CrAl₂ (Pnma, No. 62), magnetic ordering: ferromagnetic | DFT-PBEsol | volume 13.8 Å³ per atom
ordered Hg₀.₂₅Cd₀.₇₅Se₀.₅Te₀.₅ (R3m, No. 160) | Stillinger-Weber (force field) | volume 30.7 Å³ per atom
In₄SnSb₂Se (Aem2, No. 39) | DFT (r2SCAN) | volume 34.3 Å³ per atom
Zr₂TiNbSi₄ (Pm, No. 6) | DFT (r2SCAN) | volume 16.3 Å³ per atom
Sr₆TeS₄Se (C2/m, No. 12), at a pressure of 1.5 GPa | hybrid DFT (HSE06) | volume 28.8 Å³ per atom
Pd₅Cd (C2/m, No. 12) | DFT (r2SCAN) | volume 15.5 Å³ per atom
MgPb₄SSe₄ (I4/m, No. 87), -1% (001) biaxial strain | hybrid DFT (HSE06) | volume 26.7 Å³ per atom
SiC (P-4m2), -0.5% biaxial strain in the (001) plane | DFT (LDA) | volume 10.4 Å³ per atom [measured: unstrained SiC (R3m): volume = 10.35 Å³/atom (diffraction)]
VNi₂Si₃ (I-42d, No. 122) | DFT (r2SCAN) | volume 13.3 Å³ per atom
Sc₃IrZn₂ (P4/mmm, No. 123) | PET-OMat-S (machine-learned potential) | volume 18.1 Å³ per atom
C₁₄H₁₆Cu₂N₈S₄ (P-1, No. 2), at a pressure of 2 GPa | rVV10 | volume 9.9 Å³ per atom [measured: C14H16Cu2N8S4 (P-1) at ambient pressure: volume = 11.05 Å³/atom (100 K, diffraction)]
ordered In₀.₈₇₅Al₀.₁₂₅N (Cm, No. 8), at a pressure of 8 GPa | SevenNet-l3i5 (machine-learned potential) | volume 14.5 Å³ per atom
Sc₂PdRh (P4/mmm, No. 123) | DFT-PBEsol | volume 16.8 Å³ per atom
NiNb₂O₆ (Cmmm, No. 65) | DFT-PBEsol (remark: not the ground state) | volume 11.1 Å³ per atom [measured: NiNb2O6 (Pbcn): volume = 11.16 Å³/atom (diffraction)]
kyanite (Al₂SiO₅), -1% (001) biaxial strain | DFT-PBEsol | volume 9.1 Å³ per atom [measured: unstrained Al2SiO5 (P-1): volume = 9.17 Å³/atom (diffraction)]
IrCo₃Ni (Imm2, No. 44) | PET-OMat-S (machine-learned potential) | volume 11.6 Å³ per atom
PuIn₂ (Fd-3m, No. 227) | hybrid DFT (HSE06) | volume 25.6 Å³ per atom
Cs₂NaNF₆ (Fm-3m, No. 225), at a pressure of 6 GPa | CHGNet 0.3.0 (machine-learned potential) | volume 14.1 Å³ per atom
YNi₄B (P6/mmm, No. 191), at a pressure of 7.5 GPa | DFT (r2SCAN) | volume 11.7 Å³ per atom
BeMnO₂ (I-42d, No. 122) | DFT (r2SCAN) (remark: not the ground state) | volume 9.6 Å³ per atom
Ca₂PbO₃ (P-3m1, No. 164) | DFT (r2SCAN) | volume 15.1 Å³ per atom
CdBi₂O₄ (C2/m, No. 12) | MACE-MPA-0 (machine-learned potential) | volume 17.0 Å³ per atom [measured: CdBi2O4 (I41/amd): volume = 17.49 Å³/atom (293 K, diffraction)]
SrSiOSe₂ (P2₁2₁2₁, No. 19) | r²SCAN+rVV10 | volume 23.0 Å³ per atom
RuCo₄Al₅ (Cmmm, No. 65), -2.4% (001) biaxial strain | MACE-MPA-0 (machine-learned potential) | volume 11.8 Å³ per atom